DFT results

Within optB88-vdW, a neutral Te-site vacancy (next to 3 Sb) in Ge1 Sb2 Te4 in R3m, #160 (28-site supercell) is found to have a computed widest gap near the Fermi level of 0.209 eV and a computed gap between filled and empty levels of 0.209 eV.
In4 Li5 in P-3m1, #164 was studied in DFT-LDA, where its density of states within about 0.2 eV of the Fermi level equals 0.167 states/eV per atom.
Within SevenNet-0+D3(BJ) (machine-learned potential), In2 S1 Se1 in R3m, #160 is found to have a shear modulus (Hill average) of 10.99 GPa, a Young's modulus (Hill average) of 29.26 GPa, an elastic constant C11 of 72.02 GPa, an elastic constant C12 of 32.83 GPa, an elastic constant C13 of 11.93 GPa and an elastic constant C33 of 32.30 GPa.
Within PET-MAD-S 1.6 (machine-learned potential), the (11-20) As1 Ga1 In1 N1 surface in R3m, #160 (film 7.1 angstroms in thickness) is found to have a surface energy of -0.06 J/m2.
Within GGA-PBE, a (0001)-oriented film of Si2 Ta1 (with a thickness of about 9 Å) is found to have a work function of 4.17 eV.
the (010) Cd1 In1 surface in Cmmm, #65 (film 18.9 angstroms in thickness) was studied in GGA-PBE, where its mean distance to the nearest neighbour equals 3.220 Å, its distance between the film's outermost nuclei equals 16.73 Å and its shortest distance between two atoms equals 3.199 Å.
Within GGA-PBEsol, the (001) MoSi2-type Hf2Cu surface in I4/mmm, #139 (film 16.8 angstroms in thickness) is found to have a density of states within about 0.2 eV of the Fermi level of 1.412 states/eV per atom.
As1 P1 Ta2 in Imm2, #44 was studied in PET-OMat-S (machine-learned potential), where its lowest optical phonon at the zone centre (negative if imaginary) equals 127.4 cm⁻¹.
Co1 Fe1 in Pm-3m, #221 was studied in GGA-PBEsol, where its net moment equals 2.21 μB/atom. When it is measured, the saturation moment per atom is 2.5 μB (0 K).
the (111) C surface in Fd-3m, #227 (22.7-Å-thick slab passivated with hydrogen) was studied in r2SCAN+D4, where its electron affinity equals 0.44 eV.
A neutral Ga interstitial in Hf5Ga3 in P63/mcm (32-atom cell) was studied in rev-vdW-DF2 (remark: doubtful: the average over energy may be far from the value at the Fermi level itself, and can even change the other way), where its density of states within about 0.4 eV of the Fermi level equals 0.766 states/eV per atom.
A (111)-oriented film of La3 Mg1 (roughly 9 Å in thickness, outermost La sites occupied by Pt) was studied in GGA-PBEsol, where its density of states within about 0.2 eV of the Fermi level equals 0.655 states/eV per atom.
Within GGA-PBEsol, the (010) N2 O1 Ti2 surface in Cmc2_1, #36 (film 12.0 angstroms in thickness) is found to have an ionization energy of 4.66 eV.
alpha-Ga2O3 was studied in r²SCAN, where its elastic constant C44 equals 87.59 GPa, its Poisson's ratio (Hill average) equals 0.307, its longitudinal speed of sound in a polycrystal equals 7.603 km/s, its transverse speed of sound in a polycrystal equals 4.009 km/s and its elastic Debye temperature equals 627.0 K. Measurements on Ga2O3 (C2/m) find a Poisson's ratio of 0.31 (single crystal, resonant ultrasound spectroscopy) and a Debye temperature of 738 K.
Within PBE+D4, the (11-20) rhombohedral Sb surface in R-3m, #166 (film 6.6 angstroms in thickness) is found to have an ionization energy of 4.81 eV.
Within GGA-PBEsol, B1 C5 Hf3 Ta3 in P1, #1 is found to have a density of states within about 0.4 eV of the Fermi level of 0.268 states/eV per atom.
Within PET-MAD-S 1.6 (machine-learned potential), a neutral Pd-on-Ti antisite in TiPtPd2Si4 in Pm (32-atom cell, from the pure elements) is found to have a defect formation energy of 0.81 eV.
Se4 Ta1 V1 in P-6m2, #187 (ε_biaxial = -0.8%, strain plane (0001)) was studied in PBE+D3(BJ), where its lattice constant a equals 3.348 Å and its lattice constant c equals 12.13 Å.
Hg3Sb2S2Cl8 in C2/m was studied in rVV10, where its shear modulus (Hill average) equals 10.12 GPa, its Young's modulus (Hill average) equals 27.05 GPa, its highest zone-centre vibration of the computed cell equals 318.7 cm⁻¹, its Poisson's ratio (Hill average) equals 0.337, its longitudinal speed of sound in a polycrystal equals 2.905 km/s and its transverse speed of sound in a polycrystal equals 1.440 km/s.
Within PBE+D3(BJ), a two-dimensional crystal of Janus SnSSe (1L) (remark: doubtful) is found to have an electron affinity of 5.08 eV.
aurostibite (AuSb2) was studied in GGA-PBEsol, where its lattice constant a equals 6.671 Å. When it is measured, a = 6.658 Å (C2).
Within HSE, Si3Ge in P3m1 (remark: doubtful: it includes the strain energy of another functional's geometry) is found to have an energy of mixing from Si and Ge in the P63/mmc structure of 12.57 meV/atom.
Within r²SCAN, the (110) B1 Fe1 Ni1 surface in Fmmm, #69 (film 3.6 angstroms in thickness) is found to have a computed band gap of 0.00 eV.
the (001) Ge1 Zr1 surface in Fm-3m, #225 (film 21.6 angstroms in thickness) was studied in GGA-PBEsol, where its surface energy equals 1.07 J/m2.
Within GGA-PBE, an Ag-on-Bi substitution in Au2 Bi1 in Fd-3m, #227 (substitution level 1/8) (remark: doubtful) is found to have a density of states within about 0.4 eV of the Fermi level of 0.280 states/eV per atom.
Na5Li3O4 in P-43m was studied in GGA-PBE, where its volume equals 12.5 Å³/atom.
Within r²SCAN, the (11-20) delafossite CuInO2 surface in R-3m, #166 (film 8.4 angstroms in thickness) is found to have an electron affinity of 4.02 eV.
Within vdW-DF-cx, the (110) surface of NaI in Fm-3m (6.8 Å film) is found to have a surface energy of 0.32 J/m2.
Mo1 Se1 Te1 in P6_3mc, #186 was studied in PET-OMat-S+D3(BJ) (machine-learned potential), where its elastic constant C44 equals 16.00 GPa and its Poisson's ratio (Hill average) equals 0.245.
A neutral Pb-site vacancy in Pb1 S1 Se1 Sn1 in Pmm2, #25 (32-site supercell) was studied in optB88-vdW, where its computed gap between filled and empty levels equals 0.000 eV.
Fe2 Mn1 Ni9 in P2/m, #10 was studied in GGA-PBE, where its density of states within about 0.4 eV of the Fermi level equals 0.807 states/eV per atom, its spin polarisation near the Fermi level equals -38.86 % and its largest spin moment on one atom equals 3.272 μB.
The (10-10) surface of hexagonal Pd2Ge in P-62m (17.4 Å film) was studied in GGA-PBEsol, where its work function equals 4.79 eV.